First-principles data

Ba3CdF8 in Pm, Lu substituting for Ba (site 1 of 3), 1 in 6 | PBE+D3(BJ) (remark: doubtful: it includes the strain energy of another functional's geometry) | substitutional energy 0.7 eV
TiCo₂Hg (110) in Fm-3m, slab thickness = 8.6 Å | r2SCAN | mean density of states in a window of roughly ±0.2 eV centred on E_F 0.896 states/eV per atom
β-manganese pyrovanadate, neutral oxygen vacancy defect (Va_O) (4-fold site), 33-atom supercell | PBE | displacement d_max of the most displaced host atom 0.566 angstrom
ordered W₀.₅Mo₀.₅S₂ in P-3m1, bismuth at the molybdenum position (BiMo), 1-in-8 replacement | r2SCAN | maximum site-projected spin moment 0.185 Bohr magnetons
tungsten phosphide (WP) in P-6m2, (11-20) face, slab thickness = 9.6 Å | PW91 (remark: doubtful: it includes the strain energy of another functional's geometry) | specific surface energy 2.3 J/m²
tetradymite (Bi2Te2S) in R-3m, sheet, 1 layer | r2SCAN | electron effective mass m* 0.11 m_0
RbAgHfTe₃ (010) in P2₁/m, slab thickness = 8.3 Å | HSE06@PBE | computed min. direct gap 2.012 eV
MgTiNi₂Bi₂ in R3m | PBE | lowest zone-centre optic mode frequency (negative when imaginary) 72.27 cm-1
ZrSnSe₄ in P2/m, sheet, 1-layer slab | LDA (remark: doubtful: it includes the strain energy of another functional's geometry) | formation energy -0.7 eV/atom
LuNaSSe (100) in I4₁md, slab thickness = 11.2 Å | PBE | E_vac − E_CBM 2.8 eV
ordered Ga₁.₅Al₀.₅O₃ in R3 | HSE06 | computed largest energy gap near the Fermi level 5.290 eV | computed energy gap between occupied and unoccupied states 5.290 eV [experiment: Ga1.5Al0.5O3 (alloy, monoclinic beta, C2/m): band gap 5.15 eV (film, XPS energy loss onset)]
cuprite-type silver(I) oxide, fluorine at the oxygen position (FO), with 25% fluorine | PBE | ⟨d_NN⟩ (dopant site, 4-fold coordination) 2.409 angstrom | change in average atomic volume -6.464 %
ordered Zr₀.₂₅Ti₀.₇₅O₂ in C222, arsenic at the oxygen position (AsO) (site 2 of 3), 1-in-24 replacement | PBE | substitutional energy 7.1 eV
boron nitride (BN), sheet | LDA | valence band maximum below the vacuum level 6.2 eV
GaAl₄AsSb₄ (010) in P1, slab thickness = 6.5 Å | r2SCAN | valence band maximum below the vacuum level 5.2 eV
delafossite LaCuO₂ (10-10), slab thickness = 7.8 Å | r2SCAN+D4 | specific surface energy 1.8 J/m²